Calculated properties

compound; space group; expt.; method; remark; formation energy [eV/atom]
tetragonal caesium tungstate (Cs2WO4); I-42m; -; hybrid DFT (HSE06); -; -2.2
hexagonal SrAuSi; P-6m2; -; PET-OMat-S (machine-learned potential); -; -0.7
cubic ordered Mg0.75Cd0.25; Fm-3m; CdMg3 (P63/mmc): formation enthalpy -22.6 kJ/mol (298 K); SevenNet-0 (machine-learned potential); -; 0.0
AcLaTl2Se4; P2/m; -; hybrid DFT (HSE06); -; -1.6
rhombohedral Cd2ScIn3O8; R-3m; -; DFT (r2SCAN); -; -2.0
tetragonal ordered Mg0.5Cd0.5S; P-4m2; -; DFT (PBEsol); -; -1.0
monoclinic PdNb2Se6; C2/m; -; optB88-vdW; -; -0.7
tetragonal KRbLiVTe4; I-4; -; SCAN+rVV10; -; -0.7
orthorhombic calcium tin oxide (CaSnO3); Imma; -; DFT (r2SCAN); -; -2.5
trigonal Pd2PtIn3; P-3m1; -; DFT (r2SCAN); -; -0.6
trigonal In5AlP6; P3m1; -; DFT (r2SCAN); doubtful: two programs disagree under PBEsol; -0.4
InTe; R-3m; InTe (I4/mcm): formation enthalpy -71.2 kJ/mol (298.15 K, direct synthesis in a calorimetric bomb); rev-vdW-DF2; -; -0.3